DFT results

Crystal; Symmetry; System; measured; Method; Remark; Volume [Å³ per atom]
calcium peroxide; I4/mmm; -; -; AM05; -; 12.3
Rb2TeBr2Cl2I2; C2/m; -; -; DFT-r2SCAN; -; 37.5
In2Lu; P6/mmm; -; -; r2SCAN+SOC; -; 24.0
selenium dioxide; Pmc2_1; -; SeO2 (P42/mbc): volume 14.75 Å³/atom (286 K, diffraction); rev-vdW-DF2; doubtful: it relaxed to a cell whose proportions differ from the given one's by over 8%; 14.2
Mg2MoN3; C2/c; -; -; DFT-HSE06; -; 11.7
FeNaCs2ClF5; I4mm; -; -; DFT-HSE06; -; 19.6
Ti2HfPb3O9; P4/mmm; under 1.5 GPa pressure; -; SevenNet-l3i5 (machine-learned potential); -; 13.1
CaCu2In; R-3m; -; -; MACE-MPA-0 (machine-learned potential); -; 21.4
ordered Mg0.25Hg0.75S; R3m; -; -; DFT-PBEsol; -; 24.7
ordered In0.75Ga0.125Al0.125N; P3m1; biaxially strained by -1.2% in the (0001) plane; -; GFN1-xTB (tight binding); -; 15.8
Cu4La4O4SSe3; P4mm; uniaxial [110] strain of +0.8%; -; PET-MAD-S 1.6 (machine-learned potential); -; 17.8
La3Co7Pd2; R-3m; -; -; PET-OMat-S (machine-learned potential); -; 16.4
Ta2TiCr2C5; R3m; -; -; SevenNet-l3i5 (machine-learned potential); -; 9.9
Ca2BaNP; P4/mmm; under 3 GPa pressure; -; DFT-HSE06; -; 23.4
cupric oxide; Cmce; optimized starting from the Cmca phase; CuO (C2/c): volume 10.13 Å³/atom (diffraction); rev-vdW-DF2; -; 10.3
Ga3PAs2; P-3m1; -; -; PET-OMat-S (machine-learned potential); -; 18.8
AuBaSeF; P4/nmm; -; -; vdW-DF3-opt1; -; 21.4
Pd3PtGe2Si2; P4mm; -; -; DFT-PBEsol; -; 14.8
PbCdKCs; Ama2; -; -; DFT-r2SCAN; -; 43.5
Sn2PbCaO6; Fm-3m; -; -; DFT-PBEsol; -; 13.3
PtTiS2Te2; P2/m; -; -; rev-vdW-DF2; -; 22.9
Ir3Si; I4/mcm; biaxially strained by -2% in the (110) plane; -; PET-MAD-S 1.6 (machine-learned potential); -; 13.4
Ta3NaRb2O9; P-3m1; -; -; MACE-MPA-0 (machine-learned potential); -; 13.2
InTlP2S6; P2_1; -; -; DFT-r2SCAN; -; 26.3
Au2Nb3; I4/mmm; biaxially strained by +0.5% in the (001) plane; unstrained Au2Nb3 (I4/mmm): volume 17.34 Å³/atom (diffraction); PET-OMAD-S (machine-learned potential); -; 17.3
B1 cadmium oxide; -; biaxially strained by -1% in the (001) plane; unstrained CdO (Fm-3m): volume 12.95 Å³/atom (diffraction); rev-vdW-DF2; -; 13.2
GaAu2AsSe4; I-4; -; -; DFT-HSE06; -; 26.0
AlNi4; I4/m; -; -; PET-OMat-S (machine-learned potential); -; 11.2
C14H8N2; P2_1; under 1.5 GPa pressure; C14H8N2 (P21) at ambient pressure: volume 10.79 Å³/atom (173 K, diffraction); r2SCAN+D3(BJ); doubtful: this method may have relaxed the cell to another structure than the given one; 9.2
NbAuGa; P63/mmc; -; -; AM05; -; 16.4
C6H6N2O2; Pna21; -; volume 9.22 Å³/atom (100 K, diffraction); HSE06+D3; -; 9.2
VCdF6; Fm-3m; NSP calculation; -; DFT-PBEsol; -; 16.6